According to r²SCAN+D3(BJ), a 2D slab of SnTiZr2N4Cl4 [Fmm2, No. 42] (layer count 1) has an ionization energy of 6.84 eV. At the r²SCAN level, the (110) surface of Rb2NaCoF6 [Fm-3m] (6.1 Å film) shows an ionization energy of 6.27 eV. At the HSE06@PBE level, a sheet of InGaSe2 [R3m] (4 layers) (remark: doubtful) shows an ionization energy of 5.35 eV. According to HSE06@PBE, a (100) slab of rutile HfO2 (t_film = 7.3 Å) has an ionization energy of 8.82 eV. According to GGA-PBE, a thin (110)-oriented layer of ZnO (thickness ≈ 10 Å, Mg substituted for the outermost Zn) has an ionization energy of 5.21 eV. According to PBE+D3(BJ), a 2D slab of HfSSe [P3m1, No. 156] (2L) has an ionization energy of 5.70 eV. According to GGA-PBEsol, a sheet of Si3H has an ionization energy of 4.60 eV. At the GGA-PBEsol level, a sheet of Ga6TeS2Se3 shows an ionization energy of 5.79 eV. According to LDA, the (100) surface of Mg3Zn2O5 [C2/m] (13.0 Å film) has an ionization energy of 4.25 eV. According to GGA-PBEsol, a (11-20) slab of WSiC2 [R3m, No. 160] (t_film = 6.2 Å) has an ionization energy of 4.60 eV. At the HSE06@PBE level, a (11-20) slab of ZnCd2STe2 [P3m1, No. 156] (t_film = 6.5 Å) shows an ionization energy of 5.88 eV. At the GGA-PBE level, a (11-20) slab of ordered Ga0.4Al0.6P0.8As0.2 [R3m, No. 160] (t_film = 5.9 Å) shows an ionization energy of 5.48 eV. According to r²SCAN, a neutral Te-on-Se antisite in a sheet of Ga4TeSeS2 (32-atom cell) (remark: doubtful) has an ionization energy of 5.72 eV. According to GGA-PBE, a (11-20) slab of ordered LiTa0.5Nb0.5O3 [R-3, No. 148] (t_film = 10.3 Å) has an ionization energy of 6.99 eV. At the r²SCAN level, the (100) surface of rutile GeO2 [P42/mnm] (11.1 Å film) shows an ionization energy of 8.83 eV. At the HSE06@PBE level, a sheet of alpha-GeSe [Pnma] (2 layers) shows an ionization energy of 4.79 eV. Experiment gives GeSe (orthorhombic layered, Pnma) an ionisation energy of 5.48 eV (XPS). At the vdW-DF-C09 level, the (100) surface of Cs2S3 [Cmc21] (3.9 Å film) shows an ionization energy of 3.79 eV. At the HSE06@PBE level, the (0001) surface of beta-Ge3N4 [P63/m] (7.7 Å film) shows an ionization energy of 6.82 eV. At the r²SCAN+rVV10 level, a sheet of BiSb3Te6 [Cm] (1 layer) shows an ionization energy of 5.19 eV. At the r²SCAN level, a 2D slab of SnHfS3Se (remark: doubtful) shows an ionization energy of 6.46 eV. At the r²SCAN level, a (001) slab of ordered Sn0.5Ge0.5O2 [P-421m, No. 113] (t_film = 6.1 Å) shows an ionization energy of 8.29 eV. At the GGA-PBEsol level, a (10-10) slab of wurtzite CdS [P63mc, No. 186] (t_film = 7.2 Å) shows an ionization energy of 5.93 eV. In the lab, CdS (P63mc) shows an ionisation energy of 7.26 eV (photoemission). At the PBE+D3(BJ) level, the (11-20) surface of In5PAs3Sb [R3m] (8.7 Å film) shows an ionization energy of 4.85 eV. At the r²SCAN level, the (110) surface of chalcopyrite MgSiAs2 [I-42d] (6.3 Å film) shows an ionization energy of 5.30 eV.